formula, space group, experiment, method, result
C11H11NO2, "P2_1/m, No. 11", -, r2SCAN+rVV10 shifted to the HSE06 gap, refractive index at 589 nm (along b) 1.53; refractive index at 589 nm (at 23° from a) 1.84; refractive index at 589 nm (at 28° from c) 2.03
melilite-type Sr2ZnSi2O7, -, -, r2SCAN shifted to the HSE06 gap, refractive index at 589 nm (across c) 1.66; refractive index at 589 nm (along c) 1.67
LiAgZrSe3, P21/m, -, r2SCAN shifted to the HSE06 gap, refractive index at 589 nm (at 33° from c) 3.11; refractive index at 589 nm (at 45° from a) 3.35; refractive index at 589 nm (along b) 3.94
BaF4, R-3m, -, r2SCAN shifted to the HSE06 gap, refractive index at 589 nm (across c) 1.51; refractive index at 589 nm (along c) 3.77
BaTcF6, R-3, -, r2SCAN shifted to the HSE06 gap, refractive index at 589 nm (across c) 1.62; refractive index at 589 nm (along c) 1.66
C4H12I5N, "C2/c, No. 15", -, r2SCAN+rVV10 shifted to the HSE06 gap, refractive index at 589 nm (nearly perpendicular to the ab plane) 1.76; refractive index at 589 nm (along b) 5.69; refractive index at 589 nm (at 3° from a) 5.63
SeBrCl3, "Cc, No. 9", -, r2SCAN+rVV10 shifted to the HSE06 gap, refractive index at 589 nm (along b) 2.43; refractive index at 589 nm (at 15° from a) 2.47; refractive index at 589 nm (at 19° from c) 2.60
BiSbS3, "C2/m, No. 12", -, r2SCAN+rVV10 shifted to the HSE06 gap, refractive index at 589 nm (at 7° from a) 3.76; refractive index at 589 nm (nearly perpendicular to the ab plane) 4.40; refractive index at 589 nm (along b) 4.68
BaAgP, P-6m2, -, r2SCAN+rVV10 shifted to the HSE06 gap, refractive index at 589 nm (across c) 4.27; refractive index at 589 nm (along c) 3.43
beta-Ga2Se3, Cc, Ga2Se3 (F-43m): refractive index 2.7 (Wemple-DiDomenico fit to the index from reflectance below the gap), r2SCAN shifted to the HSE06 gap, refractive index at 589 nm (perpendicular to the bc plane) 2.84; refractive index at 589 nm (along b) 2.86; refractive index at 589 nm (along c) 2.99
RbLiHgSe2, "I-4m2, No. 119", -, r2SCAN+rVV10 shifted to the HSE06 gap, refractive index at 589 nm (across c) 2.76; refractive index at 589 nm (along c) 2.70
Ba3Co3(TeO6)(PO4)2, "P321, No. 150", -, r2SCAN+U shifted to the HSE06 gap, refractive index at 589 nm (across c) 1.80; refractive index at 589 nm (along c) 1.83
K2Li3F5, "Amm2, No. 38", -, r2SCAN shifted to the HSE06 gap, refractive index at 589 nm (along a) 1.39; refractive index at 589 nm (along b) 1.38; refractive index at 589 nm (along c) 1.38
Nd2O2(CN2), "P-3m1, No. 164", -, r2SCAN shifted to the HSE06 gap, refractive index at 589 nm (across c) 1.89; refractive index at 589 nm (along c) 2.22
Nb3Cl7, "Cmce, No. 64", -, r2SCAN shifted to the HSE06 gap, refractive index at 589 nm (along a) 2.08; refractive index at 589 nm (along b) 2.00; refractive index at 589 nm (along c) 2.18
MnGa2Cl8, "Pc, No. 7", -, r2SCAN+U+rVV10 shifted to the HSE06 gap, refractive index at 589 nm (along b) 1.76; refractive index at 589 nm (at 38° from c) 1.78; refractive index at 589 nm (at 41° from a) 1.80
TlPbMnBr5, "C2/c, No. 15", -, r2SCAN+U+rVV10 shifted to the HSE06 gap, refractive index at 589 nm (nearly perpendicular to the ab plane) 2.06; refractive index at 589 nm (at 9° from a) 2.08; refractive index at 589 nm (along b) 2.12
Na3Li2AtO6, C2/m, -, r2SCAN shifted to the HSE06 gap, refractive index at 589 nm (nearly perpendicular to the ab plane) 1.87; refractive index at 589 nm (along b) 1.93; refractive index at 589 nm (at 8° from a) 1.93
CsBiMgI6, "P312, No. 149", -, r2SCAN+rVV10 shifted to the HSE06 gap, refractive index at 589 nm (across c) 2.25; refractive index at 589 nm (along c) 2.16
CaAl4S7, "Pmn2_1, No. 31", -, r2SCAN shifted to the HSE06 gap, refractive index at 589 nm (along a) 2.15; refractive index at 589 nm (along b) 2.12; refractive index at 589 nm (along c) 2.12
Mg2TaN3, "Cmc2_1, No. 36", -, r2SCAN shifted to the HSE06 gap, refractive index at 589 nm (along a) 2.32; refractive index at 589 nm (along b) 2.24; refractive index at 589 nm (along c) 2.27
CrPSe3, "P-1, No. 2", -, r2SCAN+rVV10 shifted to the HSE06 gap, refractive index at 589 nm (nearly perpendicular to the ab plane) 3.55; refractive index at 589 nm (at 13° from b) 3.31; refractive index at 589 nm (at 10° from a) 4.31
AcAlRuO6, "P-31c, No. 163", -, r2SCAN shifted to the HSE06 gap, refractive index at 589 nm (across c) 2.50; refractive index at 589 nm (along c) 2.40
SrZnO2, "Pnma, No. 62", -, r2SCAN shifted to the HSE06 gap, refractive index at 589 nm (along a) 1.91; refractive index at 589 nm (along b) 1.95; refractive index at 589 nm (along c) 1.95
YbY2S4, "I-42d, No. 122", -, r2SCAN shifted to the HSE06 gap, refractive index at 589 nm (across c) 3.27; refractive index at 589 nm (along c) 3.63
TlSr2AtO6, R3, -, r2SCAN shifted to the HSE06 gap, refractive index at 589 nm (across c) 2.76; refractive index at 589 nm (along c) 2.70
Ce3NbO7, "Cmcm, No. 63", -, r2SCAN+U shifted to the HSE06 gap, refractive index at 589 nm (along a) 2.21; refractive index at 589 nm (along b) 2.22; refractive index at 589 nm (along c) 2.28
C14H6K2O18Tb2, "P-1, No. 2", -, r2SCAN+rVV10 shifted to the HSE06 gap, refractive index at 589 nm (at 37° from a) 1.63; refractive index at 589 nm (at 20° from b) 1.72; refractive index at 589 nm (at 53° from c) 1.84
C3H20Cl2N2O5Pt, "P-1, No. 2", -, r2SCAN+rVV10 shifted to the HSE06 gap, refractive index at 589 nm (at 52° from a) 1.66; refractive index at 589 nm (at 39° from c) 1.68; refractive index at 589 nm (at 38° from a) 1.75
Rb3PaPu3Se8, "R-3m, No. 166", -, r2SCAN+rVV10 shifted to the HSE06 gap, refractive index at 589 nm (across c) 2.75; refractive index at 589 nm (along c) 2.13
Cs2Ag2PuSe4, "C2/m, No. 12", -, r2SCAN+rVV10 shifted to the HSE06 gap, refractive index at 589 nm (along b) 2.38; refractive index at 589 nm (at 11° from a) 2.43; refractive index at 589 nm (at 30° from c) 2.57
CsTiGeI6, C2, -, r2SCAN+U+rVV10 shifted to the HSE06 gap, refractive index at 589 nm (at 3° from c) 2.19; refractive index at 589 nm (nearly perpendicular to the bc plane) 2.63; refractive index at 589 nm (along b) 2.99